DFT results

When unstrained LiO (P63/mmc) is measured, the volume is 8.47 Å³/atom (diffraction). LiO (space group #136) (ε_biax = -1% in the (001) plane) was studied in PET-MAD-S 1.6 (machine-learned potential), where its volume equals 9.5 Å³ per atom.
SrGdO4 (space group #8) was studied in hybrid DFT (HSE06), where its volume equals 15.7 Å³ per atom.
Within DFT (r2SCAN), PtAl4Si (space group #166) is found to have a volume of 17.5 Å³ per atom.
Experimentally, VRh3 (Pm-3m) has a volume of 13.55 Å³/atom (diffraction). Within PET-OMat-S (machine-learned potential), L12 VRh3 is found to have a volume of 13.7 Å³ per atom.
Experimentally, unstrained HfO2 (P21/c) has a volume of 11.53 Å³/atom (diffraction). t-HfO2 (ε_biax = -1.2% in the (100) plane) was studied in hybrid DFT (HSE06), where its volume equals 10.7 Å³ per atom.
Within SCAN0, CsNaLiTaS4 (space group I-4) (at 3 GPa) is found to have a volume of 24.9 Å³ per atom.
YZrGe (space group #129) was studied in WC, where its volume equals 22.4 Å³ per atom.
Cd2PbZnSTe3 (space group #38) was studied in DFT (PBEsol), where its volume equals 29.1 Å³ per atom.
Within r2SCAN+D3(BJ)-ATM, In4Se3S (space group #160) (-0.5% strain applied along the [11-20] axis) is found to have a volume of 28.9 Å³ per atom.
Within DFT (PBEsol), SbGa2Al2N5 (space group #160) is found to have a volume of 12.0 Å³ per atom.
GaAsSSe3 (space group #1) was studied in optB88-vdW, where its volume equals 26.3 Å³ per atom.
RbSiH3 (space group #11) was studied in PET-OMAD-S (machine-learned potential), where its volume equals 17.0 Å³ per atom.